tetragonal MgAgBi [P4/nmm, tetragonal] by WC → electronic density of states near the Fermi level (within about 0.4 eV) 0.238 states/eV per atom
RbInBiH [R3m] by HISS → calculated maximum bandgap in the neighbourhood of the Fermi energy 0.617 eV, calculated energy gap between occupied and unoccupied states 0.617 eV
monoclinic Sr<sub>2</sub>LuBiO<sub>6</sub> [P2<sub>1</sub>/c, monoclinic], (010) surface plane, 11.9 Å thick layer by DFT-HSE06 → mean distance to the closest neighbouring atom 2.142 Å, extent of the slab's atomic coordinates along the surface normal 10.90 Å, smallest interatomic separation 1.988 Å
Mg2Pt5Cu [I4/mmm], neutral Cu-on-Mg antisite, 32-atom cell, from the pure elements by DFT-r2SCAN → E<sub>f</sub> 1.9 eV
PtAg<sub>3</sub>Zn<sub>4</sub>, thin film exposing the (110) face, about 8 Å thick, with gold in place of the outermost silver by GAM (remark: doubtful) → electronic density of states near the Fermi level (within about 0.2 eV) 0.326 states/eV per atom
monoclinic indium sulphide [Cc, monoclinic] by DFT-r2SCAN → ΔE<sub>f</sub> -0.7 eV/atom; vs measured: In2S3 (I41/amd): formation enthalpy -360 kJ/mol (298 K, thermochemical tables)
monoclinic YClBr<sub>2</sub> [C2/m, monoclinic], 2D slab, 1 ML by r2SCAN+D3(BJ) → cleavage energy 0.1 J/m²
orthorhombic gallium orthovanadate [Cmcm, orthorhombic], titanium substitutional on vanadium, 1 out of 6 by DFT-PBEsol → net spin magnetization integrated over the cell 0.958 μ_B, highest spin magnetic moment among all atomic sites 0.181 μ_B
LaGdCd6 [P-6m2] by MACE-MPA-0 (machine-learned potential) → volume per atom 26 Å³ per atom
tetragonal Sc<sub>2</sub>Zn [I4/mmm, tetragonal] by DFT-PBEsol → lowest zone-centre optic mode frequency (negative when imaginary) 161.5 cm^-1
orthorhombic BaO<sub>3</sub> [Aea2, orthorhombic], (010) surface plane, 10.7 Å thick layer by optB88-vdW → surface energy σ 0.5 J/m²
rhombohedral ordered Mg<sub>0.125</sub>Cd<sub>0.875</sub>Te [R3m, rhombohedral], selenium substitutional on tellurium (site 2 of 8), 1 out of 24 by DFT-r2SCAN → a 4.618 Å, unit-cell parameter c 90.40 Å, doped-site bond distance d<sub>avg</sub>, averaged over the 4 nearest neighbours 2.692 Å, relative variation of the volume per atom -0.803 %
rhombohedral CuAl<sub>3</sub> [R-3m, rhombohedral], (11-20) surface plane, 7.0 Å thick layer by DFT-PBEsol → calculated bandgap energy 0.0 eV
wurtzite ZnO [P63mc], Ca substituting for Zn, 1 in 18 by DFT-r2SCAN → median of the energy distribution of optical transitions 8.251 eV
monoclinic ordered WSe<sub>0.5</sub>Te<sub>1.5</sub> [P2/m, monoclinic], 2D slab, 2 ML by rVV10 → cleavage energy 0.5 J/m²
tetragonal V<sub>3</sub>B<sub>2</sub> [P4/mbm, tetragonal], antimony substitutional on vanadium (12-fold site), 1 out of 18 by DFT-HSE06 → electronic density of states near the Fermi level (within about 0.4 eV) 0.253 states/eV per atom
orthorhombic CaTi<sub>2</sub>In<sub>3</sub>Ga [Fmm2, orthorhombic] by PET-OMat-S (machine-learned potential) → volume per atom 21 Å³ per atom
tetragonal Th<sub>2</sub>Pd<sub>2</sub>In [P4/mbm, tetragonal], magnesium substitutional on indium, 1 out of 6 by DFT-HSE06 → substitutional energy 0.8 eV
L12 Ni<sub>3</sub>Ge [Pm-3m, cubic], beryllium substitutional on germanium, 1 out of 8 by DFT-PBEsol → electronic density of states near the Fermi level (within about 0.4 eV) 0.821 states/eV per atom, electron spin polarization in an energy window around E<sub>F</sub> -2.92 %, net spin magnetization integrated over the cell 0.590 μ_B, highest spin magnetic moment among all atomic sites 0.032 μ_B
hexagonal Hf<sub>4</sub>SnC<sub>2</sub>Bi [P-6m2, hexagonal], neutral interstitial oxygen atom, relative to the pure elements, supercell of 32 atoms by DFT-PBEsol → E<sub>f</sub> -2.3 eV
CdSnSCl2 [Cmcm] by rev-vdW-DF2 → m<sub>h</sub>* (harmonic average over directions) 1.544 m_0
triclinic Mg<sub>2</sub>Cd<sub>4</sub>Se<sub>5</sub>Te [P1, triclinic], phosphorus substitutional on selenium (site 5 of 5), 1 out of 20 by r2SCAN+D3(BJ)-ATM (remark: doubtful: it includes the strain energy of another functional's geometry) → substitutional energy 2.6 eV
tetragonal Zr<sub>2</sub>Ir<sub>3</sub>PtSi<sub>4</sub> [P-4m2, tetragonal], neutral native zirconium interstitial, 30-atom host supercell by DFT-r2SCAN → electronic density of states near the Fermi level (within about 0.4 eV) 0.363 states/eV per atom
MnPt7Si2 [I4/mmm], (100) surface, 3.9 Å film by PBEsol+DMFT (remark: not the ground state) → max. long-lived d moment (PM state) 4.194 μ_B, highest instantaneous on-site magnetic moment of the d electrons 4.265 μ_B